Computed values

Within PBEsol+SOC, CoFe7 in Fm-3m, cubic (remark: doubtful) is found to have a computed energy band gap of 0.00 eV.
Within DFT-PBEsol, Ti2Ir in I4/mmm, tetragonal is found to have a single-crystal elastic constant C13 of 145.8 GPa, a single-crystal elastic constant C33 of 275.4 GPa, a single-crystal elastic constant C44 of 129.2 GPa, a direction-averaged ω_p of 4.103 eV, a free-carrier plasma energy in the ab plane of 4.437 eV and a c-axis unscreened plasma energy of 3.336 eV.
Si2SnGe in Cc, monoclinic was studied in DFT-HSE06, where its computed smallest direct gap equals 1.052 eV.
Within PET-MAD-S 1.6 (machine-learned potential), beta-MoB2 in R-3m (at 5 GPa) is found to have a lowest zone-center optical phonon frequency (negative if imaginary) of 187.6 1/cm.
Within DFT-HSE06, KNaTa2O6 in Fm-3m, cubic (-1.5% (001) biaxial strain) is found to have a volume of 12.2 Å3/atom.
HgIn4P4Se in R3m, rhombohedral was studied in PET-OMat-S (machine-learned potential), where its B_0 equals 55 GPa.
Be3ZnSe4 in P-43m (+0.5% biaxial strain in the (110) plane) was studied in DFT-r2SCAN, where its elastic strain energy equals 0.439 meV/atom and its ⟨σ_∥⟩ (tension positive) equals 0.825 GPa.
Within DFT-PBEsol, HgMg3S2Se2 in Pmm2, orthorhombic is found to have a volume of 24.9 Å3/atom.
TaWMo4 in Cmmm, orthorhombic (-1% (010) biaxial strain) was studied in DFT-PBEsol, where its volume equals 15.5 Å3/atom.
Within DFT-r2SCAN, Ba2Rh in Fm-3m is found to have a formation energy of -0.19 eV/atom.
Within DFT-PBEsol, CsCu2BiCl6 in R-3, rhombohedral is found to have a Hill shear modulus of 3.30 GPa, a Young's modulus (Voigt–Reuss–Hill average) of 9.24 GPa, a single-crystal elastic constant C11 of 21.80 GPa, a single-crystal elastic constant C12 of 11.03 GPa and a single-crystal elastic constant C13 of 13.70 GPa.
Within CHGNet 0.3.0 (machine-learned potential), La2Sc3P4As in Imm2 (+2.4% biaxial strain in the (010) plane, other dimensions held) (remark: without LO-TO splitting) is found to have a highest-frequency Γ mode without LO–TO splitting of 242 1/cm.
Within DFT-r2SCAN, Zn4InGaO7 in P63/mmc, hexagonal (+1% strain applied along the [1-100] axis) is found to have a cell length a of 3.300 Å, a c-axis lattice parameter of 32.76 Å, a density of 6.044 g/cm³, an average nearest-neighbour interatomic distance of 1.969 Å, a shortest Zn–X distance (X in the first shell) of 1.957 Å and a longest Zn bond length in the first coordination shell of 1.994 Å. In experiments on unstrained Zn4InGaO7 (P63/mmc), a = 3.285, c = 32.906 Å (single crystal, single-crystal XRD).
Within SCAN+rVV10, Al3Zr (zirconium trialuminide) in P4/mmm, tetragonal (lattice fixed to that of Mg3Zr) is found to have a computed energy band gap of 0.00 eV. Experimentally, unstrained Al3Zr (tetragonal, I4/mmm) has a band gap of 0 eV (a metal, no gap).
CdAl4P4Te in R3m, rhombohedral was studied in r²SCAN+D4, where its electron band mass equals 0.34 m₀.
ScVN2 in R-3m, rhombohedral (lattice fixed to that of ScTiN2) was studied in PBEsol+DMFT, where its computed energy band gap equals 0.00 eV.
Within DFT (LDA), FeCo3Ni2 in P2/m, monoclinic is found to have an average DOS within approximately ±0.2 eV of the Fermi level of 1.140 states/eV per atom, a near-E_F spin polarization of -62.55 % and a maximum site-projected spin moment of 2.397 μB.
MoAs2 in C2/m (at 10 GPa) was studied in DFT-PBEsol, where its volume equals 15.7 Å3/atom. Measurements on MoAs2 (C2) at ambient pressure find a volume of 16.77 Å³/atom (diffraction).
Within DFT-HSE06, Cs2HfBr2I4 in C2/m, monoclinic (lattice fixed to that of Tl2HfBr2I4) (remark: without LO-TO splitting) is found to have a highest-frequency Γ mode without LO–TO splitting of 204 1/cm.
Sr2Pt3Zn in R-3m, rhombohedral was studied in TM, where its volume equals 19.5 Å3/atom.
Within DFT-PBEsol, HfTe2 (hafnium ditelluride) in P-3m1, trigonal is found to have an average DOS within approximately ±0.4 eV of the Fermi level of 0.317 states/eV per atom, a Hill shear modulus of 21.89 GPa, a Young's modulus (Voigt–Reuss–Hill average) of 51.99 GPa, a single-crystal elastic constant C11 of 75.42 GPa, a single-crystal elastic constant C12 of 15.19 GPa and a single-crystal elastic constant C13 of 10.94 GPa.
Within DFT-r2SCAN, Ba10InGa in I4/mmm, tetragonal is found to have a density of 3.840 g/cm³, an average nearest-neighbour interatomic distance of 3.939 Å, a cell length a of 6.072 Å, a c-axis lattice parameter of 36.55 Å, an average distance from Ga to its 8 nearest neighbors of 3.584 Å and an average distance from In to its 8 nearest neighbors of 3.584 Å.
Within DFT (LDA), Rb2AuBr3Cl in Amm2 is found to have a formation energy of -1.34 eV/atom.
Within DFT-PBEsol, Ti4CN2 in I4/mmm, tetragonal is found to have a single-crystal elastic constant C44 of 137.0 GPa, a Hill-averaged Poisson ratio of 0.260, a polycrystalline longitudinal sound velocity of 9.100 km/s, a transverse sound velocity v_t of the polycrystalline aggregate of 5.184 km/s and a Debye temperature derived from elastic moduli of 776.9 K.